Computed values

* La2MgAg [P4/mmm, no. 123]: r²SCAN bulk modulus 43 GPa
* Sr2BiSbO6 [C2/m, no. 12]: r²SCAN bulk modulus 135 GPa
* Ba8Au3N [C222, no. 21]: r²SCAN bulk modulus 14 GPa
* BiNiO(AsO4) [P-1, no. 2]: r²SCAN+U bulk modulus 76 GPa
* Sc2AgAu3 [P4mm, no. 99]: r²SCAN bulk modulus 122 GPa
* tetragonal spinel LiZnNbO4 [P4322, no. 95]: r²SCAN bulk modulus 125 GPa
* Ba9Zn4N [I4/m]: r²SCAN bulk modulus 17 GPa
* GaP [P42/mnm, no. 136]: r²SCAN bulk modulus 80 GPa; vs observed: GaP (F-43m): bulk modulus = 91.43 GPa
* Ba3MgU2O9 [P-3m1]: r²SCAN+U bulk modulus 118 GPa
* Ba10Bi4O3 [I4/mmm, no. 139]: r²SCAN+rVV10 bulk modulus 39 GPa
* CrTaO4 [Cmmm, no. 65]: r²SCAN+U bulk modulus 237 GPa; vs observed: CrTaO4 (alloy, P42/mnm): bulk modulus = 181 GPa
* YPb2 [Cmcm, no. 63]: r²SCAN bulk modulus 56 GPa
* Na2MoO4 [Fddd, no. 70]: r²SCAN bulk modulus 38 GPa
* CoVO3 [P-1]: r²SCAN+U bulk modulus 186 GPa
* cubic ZnIn2S4 [Fd-3m]: r²SCAN bulk modulus 78 GPa
* Ba2Pt8P [Amm2, no. 38]: r²SCAN bulk modulus 144 GPa
* Ba6P3O [Cmc21, no. 36]: r²SCAN+rVV10 bulk modulus 30 GPa
* Mo3Cr2MnB4 [Amm2, no. 38]: r²SCAN bulk modulus 272 GPa
* BaRhPdAl5 [Imm2, no. 44]: r²SCAN bulk modulus 66 GPa
* La2Pd4AgSi3 [P-4m2, no. 115]: r²SCAN bulk modulus 123 GPa
* Y2FeAuC [P4/mmm, no. 123]: r²SCAN bulk modulus 110 GPa
* K2SrP4O12 [I-4, no. 82]: r²SCAN bulk modulus 29 GPa
* Er3Ni6Al2 [Im-3m]: r²SCAN bulk modulus 115 GPa
* LaPdPtAl [R3m]: r²SCAN bulk modulus 100 GPa
* NiRhCuZn [F-43m, no. 216]: r²SCAN bulk modulus 188 GPa
* Ag6InSb [P4/mmm, no. 123]: r²SCAN bulk modulus 90 GPa
* Ni3IrB2 [C2/m, no. 12]: r²SCAN bulk modulus 237 GPa
* Ba4GeN4 [P-1, no. 2]: r²SCAN bulk modulus 57 GPa
* Sc2Zr2BiSb [I4mm, no. 107]: r²SCAN bulk modulus 82 GPa
* Mn24Fe5 [Fmm2]: r²SCAN bulk modulus 72 GPa
* PdSO4 [C2/c]: r²SCAN bulk modulus 26 GPa
* Ca7Ag2Au2 [Imm2, no. 44]: r²SCAN bulk modulus 35 GPa